Calculations on Na₂PtSe₂O₆ (space group C2/m) with r2SCAN meta-GGA yield a distance to the next valence band of 0.28 eV.
With r2SCAN+rVV10, we obtain for CdSe (space group P63mc) a bulk modulus of 54 GPa. In the lab, CdSe (wurtzite, P63mc) shows a bulk modulus of 53 GPa.
Calculations on C4H8Cl2NpO3 (space group C2/c) with r2SCAN+rVV10 shifted to the HSE06 gap yield a refractive index at 589 nm (perpendicular to the bc plane) of 1.74, a refractive index at 589 nm (along b) of 1.79 and a refractive index at 589 nm (along c) of 1.81.
With r2SCAN+rVV10, we obtain for MoCrSe₂S₂ (space group P6̄m2) a field gradient Vzz (Cr) of -3.89 ×10²¹ V/m², a field gradient's asymmetry (Cr) of 0.75, a quadrupole coupling size (Cr) of 14.1 MHz, a highest NQR line (Cr) of 7.69 MHz, a field gradient Vzz (Mo) of -8.28 ×10²¹ V/m² and a field gradient's asymmetry (Mo) of 0.06.
Calculations on TcAgBr₅ (space group C2/c) with r2SCAN+rVV10 yield a net magnetic moment of 0.00 μB per atom.
With r2SCAN meta-GGA, we obtain for Er₂Te₄SO₁₄ (space group P1̄) a field gradient Vzz (S) of -1.36 ×10²¹ V/m², a field gradient's asymmetry (S) of 0.48, a quadrupole coupling size (S) of 2.28 MHz and a highest NQR line (S) of 1.18 MHz.
With r2SCAN meta-GGA, we obtain for Pd₅GeSb (space group P4/mmm) an interband ε2 (3 eV) of 11 and an interband ε2 (5 eV) of 6.7.
With r2SCAN meta-GGA, we obtain for Cu₂PtY₅ (space group I4/mcm) a resistivity times mean free path along worst axis of 31.0 ×10⁻¹⁶ Ω m² and a spin polarisation of current of -3 %.
Calculations on SrZn2Ga6 (space group P4/mmm) with r2SCAN meta-GGA yield a permittivity at 633 nm (ε1) of -12 and a permittivity at 633 nm (ε2) of 33.
Calculations on Bi₅SrO₉ (space group P1) with r2SCAN+rVV10 yield a hole density of states mass of 5.8 m_e, an effective density of valence states at 300 K of 3.5e+20 per cm³ and a distance to the next valence band of its spin of 0.02 eV.
Calculations on Ge₃AsP₂ (space group C2/m) with r2SCAN + SOC yield a valence spin splitting of 0.00 meV, a valence spin splitting coefficient α of 0.00 eV Å, a conduction spin splitting of 0.00 meV and a conduction spin splitting coefficient α of 0.00 eV Å.
With r2SCAN meta-GGA, we obtain for Zn₉Ni₃Sr (space group C2/m) an elastic constant (C46) of -1.7 GPa.
Calculations on C13H9BF2N2O (space group Cc) with r2SCAN meta-GGA yield a r2SCAN gap without the coupling of 1.85 eV.
Calculations on Ag₃Ca₂ (space group Cmce) with r2SCAN meta-GGA yield a reflectance (450 nm) of 71 %, a reflectance (550 nm) of 77 %, a reflectance (633 nm) of 78 % and a reflectance (650 nm) of 78 %.
Calculations on Al₂Zn₂Ti₃ (space group Cmmm) with r2SCAN meta-GGA yield a formation energy of -0.36 eV per atom.
Calculations on ScMgPdIn (space group F-43m) with r2SCAN meta-GGA yield a colour CIELAB (L*) of 75, a colour CIELAB (a*) of 5, a colour CIELAB (b*) of 14 and a colour CIELAB (C*) of 15.